First-principles data

formula	space group	case	method	result	experiment
InGaSe2	Cm	sheet, 3 layers	r2SCAN+rVV10	cleaving energy 0.38 J m⁻²	-
trigonal Mo2SSe2Te	P3m1	neutral F interstitial (F(i)), 24 atoms per supercell, pure elements as reference	r2SCAN+D3(BJ)	formation energy E_f -0.34 eV	-
orthorhombic Sn4Ge2HfSiO16	Fmmm	-	PBE	cell parameter a 6.213 Å; unit-cell edge length b 13.09 Å; c 13.35 Å	-
Ni6AuCu2Sn3	P-3m1	-	MACE-MPA-0 (machine-learned potential)	Voigt–Reuss–Hill shear modulus 27.13 GPa; VRH-averaged elastic modulus E 76.85 GPa; elastic constant C11 240.8 GPa; elastic constant C12 124.3 GPa; elastic constant C13 102.3 GPa; elastic constant C33 239.6 GPa	-
monoclinic SnZrSe4	P2/m	isolated sheet, 1 ML	r2SCAN	workfunction 6.09 eV	-
face-centered cubic Ag	-	-	PBEsol	electronic density of states near the Fermi level (within about 0.4 eV) 0.277 states/eV per atom; directionally averaged bare plasma frequency 9.226 eV; product of resistivity and electron mean free path, averaged over directions 8.323 10⁻¹⁶ Ω m²	plasma energy = 8.9 eV (Drude fit to optical data)
rhombohedral Al4GaP4As	R3m	(11-20) face, 3.9 Å thin film	PBEsol	E_vac − E_VBM 5.88 eV	-
monoclinic BiSbS3	C2/m	isolated sheet, thickness of 2 layers	PBE+D3(BJ)	E_vac − E_VBM 5.76 eV	-
rhombohedral Tl2O	R-3m	isolated sheet, thickness of 4 layers	HSE03	calculated lowest direct band-gap energy E_dir 1.112 eV	-
orthorhombic ZnBaF4	Cmc2_1	(010) face, 21.8 Å thin film	r2SCAN+D3(BJ)-ATM	surface energy γ 0.43 J m⁻²	-
Si2CGe	R3m	P substituting for Ge, 14.3% P	PBE	cell parameter a 3.566 Å; c 17.59 Å; average nearest-neighbor distance at the 4-coordinate dopant site 2.059 Å; per-atom volume change ΔV/V0 -0.534 %	-
Ge2CrMoTe6	-	isolated sheet	MS2	maximum local spin moment 2.869 μB	-